compound & space group & case & experimental value & theory & remark & result \\
\hline
GeSb2SeTe3 & R3m, no. 160 & free-standing 2D crystal, 1 layer thick & - & r2SCAN+rVV10 & doubtful: it includes the strain energy of another functional's geometry & energy of formation -0.1 eV per atom \\
orthorhombic MnP & Pnma & (100) surface, 5.2 Å film & - & DFT (PBE) & - & density of states within about 0.2 eV of the Fermi level 0.749 states/eV per atom; spin polarisation near the Fermi level -32.79 %; largest spin moment on one atom 2.531 μB \\
(11-20) 9R-ZnS surface & - & thickness t = 3.8 Å & ZnS (phase not stated): ionisation energy 7.5 eV (photothreshold) & DFT (PBE) & - & ionization potential 6.2 eV \\
4H-SiC & P63mc & (10-10) surface, 5.3 Å film, hydrogen-capped & - & DFT-LDA & - & electron affinity 1.9 eV \\
Bi2Sb4Se3Te6 & C2/m & sheet, 1 layer & - & r2SCAN meta-GGA & - & electron affinity 4.2 eV \\
MgHgZn2O4 & P3m1 & (11-20) surface, 8.4 Å film & - & DFT (PBE) & - & calculated smallest direct gap 0.773 eV \\
(11-20) ordered Ga0.75Al0.25Sb surface & P3m1, no. 156 & thickness t = 8.6 Å & - & PET-OMAD-S (machine-learned potential) & - & surface energy 0.5 J/m² \\
AuInO2 & R-3m, no. 166 & neutral native gold interstitial, 28-atom simulation cell, with respect to the elemental phases & - & r2SCAN meta-GGA & - & defect formation energy 2.8 eV \\
Al3GaP4 & Cm & (010) surface, 7.7 Å film & - & PBE+D3(BJ) & - & ionization potential 5.7 eV \\
CsReN2F2 & C2/c, no. 15 & - & - & DFT (PBEsol) & - & energy of formation -1.1 eV per atom \\
InP & I-4m2 & - & InP (F-43m): volume 25.03 Å³/atom (diffraction) & PBE+D3(BJ) & - & volume 26 Å³ per atom \\
(010) GaNbO4 surface & Cmmm, no. 65 & thickness t = 10.0 Å & - & DFT (PBE) & - & electron affinity 5.7 eV \\